CaGa2P2O7 (R32) by DFT (r2SCAN) -> cell volume per atom 15 Å3/atom
cubic cadmium selenide (CdSe) (Fm-3m), -2% biaxial strain parallel to (001) by DFT-PBEsol -> cell volume per atom 22 Å3/atom; vs experiment: unstrained CdSe (P63mc): volume = 28.05 Å³/atom (diffraction)
orthorhombic ScAg2F5 (Immm) by r²SCAN+D3(BJ)-ATM -> cell volume per atom 14 Å3/atom
tetragonal VTiGe (P4/nmm) by hybrid DFT (HSE06) -> cell volume per atom 15 Å3/atom
orthorhombic Ni3PdSi4 (Amm2), -1% biaxial strain parallel to (100) by DFT-PBEsol -> cell volume per atom 12 Å3/atom
rhombohedral ordered GaP0.8Sb0.2 (R3m), at a pressure of 1.5 GPa by HISS+SOC -> cell volume per atom 21 Å3/atom
tetragonal Sn2Ni5Ru (I4/mmm) by DFT-PBEsol -> cell volume per atom 13 Å3/atom
orthorhombic Al5Sb3O3 (Pmm2) by DFT-PBEsol -> cell volume per atom 22 Å3/atom